r2SCAN run on TaB in Cmcm, -0.8% biaxial strain in the (001) plane finished: volume = 11.1 Å³ per atom; vs experiment: unstrained TaB (Cmcm): volume 11.21 Å³/atom (diffraction)
WC run on Ni2SnSb in No. 187 finished: DOS within ~0.2 eV of EF = 0.500 states/eV per atom, Fermi velocity averaged over the Fermi surface = 6.470 10⁵ m/s
vdW-DF3-opt2 run on wurtzite ZnTe in P63mc finished: volume = 28.6 Å³ per atom; vs experiment: volume 27.59 Å³/atom (diffraction)
PBEsol run on IrRuO4 in No. 113, 2/2 superlattice finished: electrical resistivity at 300 K = 14.1 micro-ohm cm
r2SCAN run on CdY2Ag in No. 123, ε_biax = -1.2% in the (001) plane (remark: without LO-TO splitting) finished: top zone-centre optical mode = 144 cm⁻¹
PBEsol run on Sc6O in P-31m, at 1.5 GPa finished: minimum optical phonon frequency ω_min at the Γ point (imaginary modes negative) = 155.1 cm⁻¹
r²SCAN+SOC run on TaNi5 in No. 189, -3% strain applied along the [0001] axis (remark: doubtful: the average over energy may be far from the value at the Fermi level itself, and can even change the other way) finished: DOS within ~0.2 eV of EF = 0.718 states/eV per atom
HSE06 run on In2B2PSb3 in No. 156 finished: calculated E_gap = 0.00 eV
MACE-MPA-0+D3(BJ) (machine-learned potential) run on AgInSTe in No. 24 (remark: without LO-TO splitting) finished: top zone-centre optical mode = 279 cm⁻¹
OFR2 run on Sn3TeSeI2 in No. 8 finished: Sn3Se2I2–Sn3Te2I2 mixing energy (C2/m endmembers as reference) = 2.256 meV/atom
PBEsol run on Mg2ZrS2O2 in No. 8 finished: electron band mass = 1.36 m0
HSE06 run on IrPtAl4 in No. 12 finished: calculated E_gap = 0.00 eV
HSE06 run on Hf2RuN3 in No. 71 finished: DOS within ~0.2 eV of EF = 0.188 states/eV per atom, VRH shear modulus G = 121.1 GPa, polycrystalline Young's modulus (Hill) = 318.3 GPa, VRH Poisson's ratio = 0.314, polycrystalline longitudinal sound velocity = 5.974 km s⁻¹, polycrystalline transverse sound velocity = 3.109 km s⁻¹
WC run on AlSiCN in No. 156 finished: calculated lowest direct band-gap energy E_dir = 4.121 eV
PBEsol+SOC run on NbW2Au3 in No. 123 (remark: doubtful: it includes the strain energy of another functional's geometry) finished: heat of formation = 0.21 eV atom⁻¹
r2SCAN run on K2Mg3SnP4 in No. 21 (remark: doubtful) finished: hole effective mass (harmonic mean over directions) = 0.713 m0
PBEsol run on half-Heusler LiAlSn in F-43m finished: bulk modulus B = 48 GPa
HSE06 run on Ir5Pt3 in No. 123, at 2.5 GPa finished: DOS within ~0.2 eV of EF = 0.957 states/eV per atom
r2SCAN run on IrPt in No. 123 finished: e-ph resistivity at room temperature (I ∥ ab) = 9.560 micro-ohm cm, c-axis resistivity due to electron-phonon scattering at room temperature = 8.239 micro-ohm cm, electron-phonon coupling constant λ = 0.559, electron mean free path λ (300 K) = 4.921 nm
PBEsol run on Al2Si2O7 in No. 12 (remark: without LO-TO splitting) finished: top zone-centre optical mode = 1216 cm⁻¹
rVV10 run on SiP in C2/m (remark: without LO-TO splitting) finished: top zone-centre optical mode = 526 cm⁻¹; vs experiment: SiP (Cmc21): highest zone-centre phonon 554 cm⁻¹ (polarised Raman)
LDA+U run on FeGeF6 in No. 148 finished: largest single-site spin moment (m_max) = 3.680 Bohr magnetons
r2SCAN run on YOs2P2 in No. 139 finished: DOS within ~0.2 eV of EF = 0.288 states/eV per atom
LDA run on ordered Ta0.25Nb0.75Ru in No. 44 finished: DOS within ~0.4 eV of EF = 0.952 states/eV per atom
r2SCAN run on CoNiSi2 in No. 99, keeping the PtNiSi2 lattice finished: ħω_p,c = 4.236 eV, product of resistivity and electron mean free path, averaged over directions = 19.16 10⁻¹⁶ Ω m², basal-plane resistivity scaling figure of merit (ρ0λ) = 23.86 10⁻¹⁶ Ω m², ρ0λ along c = 13.74 10⁻¹⁶ Ω m²
LDA (VWN) run on Y2OSeF2 in R-3m finished: calculated lowest direct band-gap energy E_dir = 2.760 eV
DD-PBE0 run on NaBaScWO6 in F-43m finished: calculated E_gap = 3.95 eV
r2SCAN run on NiCuAl in No. 63, ε_biax = -2.4% in the (010) plane finished: distance from nickel to the furthest atom in its first coordination sphere = 2.993 Å, strain perpendicular to the (010) plane = 1.835 %
LDA run on ZrAuBr6 in No. 2 finished: DOS within ~0.2 eV of EF = 0.567 states/eV per atom
optPBE-vdW run on BaAgAuTe2 in No. 67 finished: hole effective mass (harmonic mean over directions) = 0.299 m0
LDA run on ZrN in No. 194 finished: calculated E_gap = 0.00 eV; vs experiment: ZrN (NaCl type, Fm-3m): band gap 0 eV (a metal, no gap)
SevenNet-0 (machine-learned potential) run on CrGa4 in No. 229 finished: volume = 18.2 Å³ per atom